Calculated properties

[band alignment (HSE06, as a correction to r2SCAN)] orthorhombic La2Ti2O7 (space group Cmc2_1), (010) surface: ΔEc relative to GaN (HSE06) = 0.23 eV, HSE06 hole injection barrier from GaN = 1.11 eV, minimum carrier injection barrier from GaN at the lowest-energy surface in HSE06 = 0.23 eV
[r2SCAN] cubic Mn3Ni9In3Al (space group Pm-3m): average volume per atom = 13 Å^3/atom
[r2SCAN+rVV10] CsLuZnSe3 (space group Cmcm): average volume per atom = 29 Å^3/atom
[RPBE] VCu2 (space group I4/mmm), (001) surface: Ead of H using RPBE = -0.03 eV, Ead of S using RPBE = -1.67 eV, difference in energy of adsorption (H minus S) at the GGA-RPBE level = 1.64 eV
[r2SCAN] orthorhombic Y3Cu11 (space group Immm): ΔEf = -0.2 eV per atom
[r2SCAN] hexagonal TmMgAu (space group P-62m): ΔEf = -0.7 eV per atom
[r2SCAN+rVV10] Ti3InN (space group Pm-3m), (310) surface: surface formation energy = 2.2 J/m2
[r2SCAN] rhombohedral BaSr2(PO4)2 (space group R-3m), (0001) surface: E_vac − E_VBM = 5.0 eV
[r2SCAN] rhombohedral V6MnGa (space group R-3m), (01-12) surface: surface formation energy = 2.5 J/m2
[QSGW with the vertex] Ag2Zn3F8 (space group C2/m): vertex-corrected QSGW band gap = 6.53 eV, minimum direct band gap from QSGW with vertex corrections = 6.53 eV
[r2SCAN] tetragonal Ag16InGa7B8Se32 (space group I-4), (101) surface: surface formation energy = 0.3 J/m2
[r2SCAN+rVV10] Na3BN2 (space group P21/c): average volume per atom = 13 Å^3/atom; vs experiment: volume = 13.87 Å³/atom (diffraction)
[r2SCAN] orthorhombic Ba3BP3O12 (space group Ibca): elongation of the Wulff polyhedron = 1.83, flatness of the equilibrium crystal shape = 1.105, surface area fraction of the dominant form on the equilibrium crystal shape = 42 %, Wulff-shape surface energy Σγ_hkl A_hkl/ΣA_hkl = 0.42 J/m2, formation energy of a 5 nm nanoparticle = -2.907 eV per atom, sphericity Ψ of the equilibrium particle shape = 0.77
[r2SCAN+rVV10] LiPdSn2 (space group Fm-3m): density = 7.76 g/cm^3, decomposition energy ΔEd (compound minus competing phases) = 113 meV/atom, cohesion energy = 3.59 eV per atom, DOS(EF) = 0.43 per eV per atom
[r2SCAN] monoclinic HfSn3O8 (space group P2), neutral O vacancy (VO), O-rich limit: ΔEf = 4.4 eV
[r2SCAN+rVV10] Ca3Zr2O7 (space group Cmcm), (100) surface (remark: perhaps lowered by a distortion): surface formation energy = 1.3 J/m2
[r2SCAN] rhombohedral La3ScO6 (space group R-3): clamped-ion permittivity ε∞ computed with the r2SCAN functional = 4.10
[r2SCAN+rVV10] Ba4AsBr5 (space group Immm): average volume per atom = 40 Å^3/atom
[r2SCAN] A15 W3Si, (310) surface: surface formation energy = 3.0 J/m2
[r2SCAN+rVV10] Sr5Bi3N (space group I4/mcm): G = 22 GPa, Young's modulus E = 54 GPa
[r2SCAN] hexagonal Ba5Ga5Sb (space group P-6m2): average volume per atom = 31 Å^3/atom
[r2SCAN] orthorhombic Mn2Pt5Zn (space group Pbam), (041) surface: surface formation energy = 1.7 J/m2
[r2SCAN] orthorhombic V3C (space group Cmcm): ΔEf = -0.4 eV per atom
[r2SCAN+D4] TiTaSe4 (space group P2/m): bulk modulus B0 = 37 GPa
[r2SCAN] tetragonal AgZn2GaS4 (space group I-42m), (102) surface: E_vac − E_VBM = 6.0 eV
[r2SCAN, harmonic] OsAsSe (space group P21/c): softest optical mode frequency at the Γ point (r2SCAN, negative for an unstable mode) = 117 1/cm, max. phonon frequency at q = 0 (r2SCAN, without NAC) = 310 1/cm, lowest phonon frequency at cell-doubling wave vectors from r2SCAN (negative values denote imaginary modes) = 75 1/cm, most negative vibrational frequency with the r2SCAN meta-GGA (0 if all frequencies are real) = 0 1/cm, highest phonon frequency calculated with r2SCAN = 310 1/cm, avg. phonon freq. (DFT, r2SCAN) = 202 1/cm
[r2SCAN] tetragonal NbCuGe (space group P4/nmm): density = 8.61 g/cm^3, decomposition energy ΔEd (compound minus competing phases) = -7 meV/atom, cohesion energy = 5.07 eV per atom, DOS(EF) = 0.18 per eV per atom
[r2SCAN] orthorhombic La3AuSi3 (space group Imm2): density = 6.62 g/cm^3, decomposition energy ΔEd (compound minus competing phases) = 28 meV/atom, cohesion energy = 5.01 eV per atom, DOS(EF) = 0.47 per eV per atom
[r2SCAN] monoclinic Pd4AgAl (space group C2/m): bulk modulus B0 = 154 GPa
[r2SCAN] hexagonal CuAuSn (space group P6_3/mmc), (10-10) surface (remark: perhaps lowered by a distortion): surface formation energy = 0.0 J/m2
[r2SCAN] hexagonal SrCuSb (space group P6_3/mmc): average volume per atom = 26 Å^3/atom
[r2SCAN] triclinic Sr5La5CuNi4O20 (space group P1) (remark: the magnetic order is undecided): maximum local magnetic moment = 1.02 μB, μ_0M_s = 0.05 T, absolute value of the spin polarization at EF = 100 %